Calculated properties

tetragonal InCu<sub>4</sub>Mg<sub>3</sub> (space group I4/mmm, no. 139) was studied in PET-OMat-S (machine-learned potential), where its incompressibility equals 75 GPa.

double perovskite MoMgBa<sub>2</sub>O<sub>6</sub> was studied in HSE06 hybrid DFT, where its computed E<sub>g</sub> (direct) equals 3.618 eV and its median of the energy distribution of optical transitions equals 9.846 eV. In experiments on it, the band gap is 2.7 eV (powder, diffuse reflectance).